Computed values

With LDA, we obtain for CuAu-ordered GaAs0.5Sb0.5 (space group No. 115) an elastic constant C44 of 44.42 GPa, a Poisson's ratio (Hill average) of 0.264, a Vickers hardness (empirical estimate) of 5.247 GPa, a longitudinal speed of sound in a polycrystal of 4.401 km/s, a transverse speed of sound in a polycrystal of 2.491 km/s and an elastic Debye temperature of 282.4 K.
Calculations on rhombohedral Hf2Cr3CN4 (space group No. 166) with SevenNet-l3i5 (machine-learned potential) yield an elastic constant C44 of 109.8 GPa, a Poisson's ratio (Hill average) of 0.345, a longitudinal speed of sound in a polycrystal of 6.630 km/s, a transverse speed of sound in a polycrystal of 3.227 km/s and an elastic Debye temperature of 498.1 K.
With MACE-MPA-0 (machine-learned potential), we obtain for HfZr4CN4 (space group R-3m) an elastic constant C44 of 165.9 GPa, a Poisson's ratio (Hill average) of 0.262, a longitudinal speed of sound in a polycrystal of 7.455 km/s, a transverse speed of sound in a polycrystal of 4.234 km/s and an elastic Debye temperature of 607.5 K.
Calculations on CdCu5O6 (space group P3m1) with MACE-MPA-0 (machine-learned potential) yield an elastic constant C44 of 12.12 GPa, a Poisson's ratio (Hill average) of 0.440, a longitudinal speed of sound in a polycrystal of 4.786 km/s, a transverse speed of sound in a polycrystal of 1.569 km/s and an elastic Debye temperature of 230.0 K.
Calculations on tetragonal TiNbAl6 (space group No. 123) with PET-OMat-S (machine-learned potential) yield an elastic constant C44 of 90.02 GPa, a Poisson's ratio (Hill average) of 0.191, a longitudinal speed of sound in a polycrystal of 7.583 km/s, a transverse speed of sound in a polycrystal of 4.688 km/s and an elastic Debye temperature of 611.9 K.
Calculations on Mn3Ag2Cu5 (space group P4/mmm) with MACE-MPA-0 (machine-learned potential) yield an elastic constant C44 of 74.87 GPa, a Poisson's ratio (Hill average) of 0.364, a longitudinal speed of sound in a polycrystal of 4.189 km/s, a transverse speed of sound in a polycrystal of 1.935 km/s and an elastic Debye temperature of 269.2 K.
With PBE+D3(BJ), we obtain for β′-AgZn (space group Pm-3m) an elastic constant C44 of 69.55 GPa and a Poisson's ratio (Hill average) of 0.380. When it is measured, the C44 is 54.8 GPa (ultrasonic pulse-echo data of Matsuo 1980).
With PET-OMat-S (machine-learned potential), we obtain for Hf8Al4CN3 (space group P-3m1) an elastic constant C44 of 102.5 GPa, a Poisson's ratio (Hill average) of 0.234, a longitudinal speed of sound in a polycrystal of 5.146 km/s, a transverse speed of sound in a polycrystal of 3.031 km/s and an elastic Debye temperature of 396.4 K.
With GFN1-xTB (tight binding), we obtain for hexagonal WTiS2Se2 (space group No. 187) an elastic constant C44 of 5.71 GPa and a Poisson's ratio (Hill average) of 0.330.
Calculations on trigonal TiCuAl (space group No. 156) with PBEsol yield an elastic constant C44 of 41.47 GPa, a Poisson's ratio (Hill average) of 0.344, a longitudinal speed of sound in a polycrystal of 5.738 km/s, a transverse speed of sound in a polycrystal of 2.800 km/s and an elastic Debye temperature of 384.8 K.
Calculations on rhombohedral CaBe3O8 (space group No. 148) with SevenNet-l3i5 (machine-learned potential) yield an elastic constant C44 of 114.2 GPa, a Poisson's ratio (Hill average) of 0.428, a longitudinal speed of sound in a polycrystal of 16.19 km/s, a transverse speed of sound in a polycrystal of 5.734 km/s and an elastic Debye temperature of 1015 K.
Calculations on KYHf2O6 (space group P4/mmm) with SevenNet-0 (machine-learned potential) yield an elastic constant C44 of 61.53 GPa, a Poisson's ratio (Hill average) of 0.292, a longitudinal speed of sound in a polycrystal of 6.317 km/s, a transverse speed of sound in a polycrystal of 3.424 km/s and an elastic Debye temperature of 474.9 K.
Calculations on L10 PdPt with PET-OMat-S (machine-learned potential) yield an elastic constant C44 of 64.18 GPa, a Poisson's ratio (Hill average) of 0.398, a longitudinal speed of sound in a polycrystal of 4.029 km/s, a transverse speed of sound in a polycrystal of 1.661 km/s and an elastic Debye temperature of 225.1 K.
Calculations on Ta2VN3 (space group P3) with MACE-MPA-0 (machine-learned potential) yield an elastic constant C44 of 86.45 GPa, a Poisson's ratio (Hill average) of 0.350, a longitudinal speed of sound in a polycrystal of 5.902 km/s, a transverse speed of sound in a polycrystal of 2.833 km/s and an elastic Debye temperature of 430.0 K.
Calculations on wurtzite AlSb with PET-OMat-S (machine-learned potential) yield an elastic constant C44 of 24.29 GPa, a Poisson's ratio (Hill average) of 0.251, a Vickers hardness (empirical estimate) of 4.249 GPa, a longitudinal speed of sound in a polycrystal of 4.549 km/s, a transverse speed of sound in a polycrystal of 2.625 km/s and an elastic Debye temperature of 278.5 K. In experiments on AlSb (F-43m), the longitudinal speed of sound is 4.91 km/s, the transverse speed of sound is 2.84 km/s and the Debye temperature is 292 K (referred to 0 K). In experiments on AlSb (zinc blende, F-43m), the microindentation hardness is 400 kgf/mm² (20 g load, PMT-3 microhardness tester). In experiments on AlSb (zincblende, F-43m), the Poisson's ratio is 0.33.
With PBE, we obtain for cubic Li2PtGa (space group No. 216) an elastic constant C44 of 60.66 GPa and a Poisson's ratio (Hill average) of 0.326.